Sr3ZrTi2O9 (P4/mmm), +2% biaxial strain in the (110) plane; r²SCAN; cell volume per atom 13.2 Å³/atom
Ga3Al3P5As (Pmm2), -1% uniaxial strain along [100]; GGA-PBE; length of lattice vector a 3.885 Å; b-axis length 11.78 Å; lattice constant c 5.557 Å; volumetric mass density 3.396 g/cc; mean NN distance 2.386 Å; distance from aluminum to the closest atom in its first coordination shell 2.375 Å
Hf4TiC2N3 (#160), uniaxial strain ∥ [0001]: +1.5%; r²SCAN; cell volume per atom 11.7 Å³/atom
InAlNAs (#25); GGA-PBEsol; density of electronic states g(E) within roughly 0.2 eV on either side of the Fermi level 0.226 states/eV per atom; Fermi-surface average of v_F 7.284 10⁵ m/s
Ni4AgCuSn2 (#166); r²SCAN (remark: doubtful: it includes the strain energy of another functional's geometry); formation energy -0.05 eV/atom
BiRuO3 (P4mm), at 10 GPa; rev-vdW-DF2; cell volume per atom 12.1 Å³/atom
GaAl5N6 (#38); GGA-PBEsol; cell volume per atom 10.0 Å³/atom
Fe2PtPdNi4 (#38), uniaxial strain ∥ [001]: -0.5%; EAM (force field); cell volume per atom 11.9 Å³/atom
Pb4SnTe5 (#12), biaxially strained by +1% in the (100) plane, cell otherwise fixed; GGA-PBEsol (remark: doubtful); orientationally averaged effective hole mass (harmonic average) 0.095 mₑ
1T-SnSe2 (P-3m1), +1% uniaxial strain along [1-100]; rev-vdW-DF2 (remark: without LO-TO splitting); top zone-centre optical mode 227 cm⁻¹
defect chalcopyrite ZnGa2S4, biaxial ε_∥ = +1%, (001) plane; GGA-PBEsol; electron effective mass m* 0.21 mₑ
Be4ReGa (F-43m), +2% uniaxial strain along [111]; GGA-PBEsol; cell volume per atom 9.8 Å³/atom
Ag2PbGeSe4 (I-4); RPBE; formation energy -0.25 eV/atom
Ga3Al2Sb5 (#160); MACE-MPA-0 (machine-learned potential); cell volume per atom 29.8 Å³/atom
fluorite-type PtGa2; PET-OMat-S (machine-learned potential); G_H 19.68 GPa; aggregate Young's modulus Y (VRH) 55.13 GPa; elastic modulus C11 114.2 GPa; elastic modulus C12 81.93 GPa; elastic modulus C44 22.46 GPa
LiAlO2 (R-3m); GW (G₀W₀@PBE); calculated minimum direct band gap 6.052 eV
2H-WSe2, biaxial ε_∥ = -2.4%, (0001) plane; GFN1-xTB (tight binding); calculated minimum direct band gap 1.944 eV; vs measured: unstrained WSe2 (P63/mmc): smallest direct gap 1.69 eV (0 K, reflectance of the A exciton)
PbSbAsO6 (#163), biaxial ε_∥ = -2.4%, (0001) plane; GGA-PBEsol; cell volume per atom 13.4 Å³/atom
Bi2Se3 (#62), at p = 3 GPa; DFT-LDA; length of lattice vector a 11.24 Å; b-axis length 4.016 Å; lattice constant c 11.06 Å; volumetric mass density 8.712 g/cc; mean NN distance 2.785 Å; distance from bismuth to the closest atom in its first coordination shell 2.748 Å; vs measured: Bi2Se3 (Pnma): a = 11.83, b = 4.09, c = 11.62 Å (diffraction, on the paper's own axes); Bi2Se3 (R-3m) at ambient pressure: density 7.51 g/cm³ (298 K)
InAlN2 (#166); GGA-PBEsol; lowest optical phonon frequency at Γ (imaginary shown as negative) 184.9 cm⁻¹; direction-averaged optical dielectric constant 7.349
In4AlP5 (#160); PET-MAD-S 1.6 (machine-learned potential) (remark: without LO-TO splitting); top zone-centre optical mode 439 cm⁻¹
MgSn3O4 (#99); SevenNet-l3i5 (machine-learned potential) (remark: doubtful: it includes the strain energy of another functional's geometry); formation energy -1.50 eV/atom
TiRuNiAl (#99); PET-OMat-S (machine-learned potential); G_H 87.90 GPa; aggregate Young's modulus Y (VRH) 226.3 GPa; elastic modulus C11 289.2 GPa; elastic modulus C12 126.9 GPa; elastic modulus C13 114.3 GPa; elastic modulus C33 308.9 GPa
CoTe (P63/mmc), -1.5% biaxial strain in the (0001) plane; GGA-PBE; Fermi-level density of states 0.815 states/eV per atom; strain energy per atom 5.258 meV/atom; mean in-plane normal stress in the tension-positive convention -3.296 GPa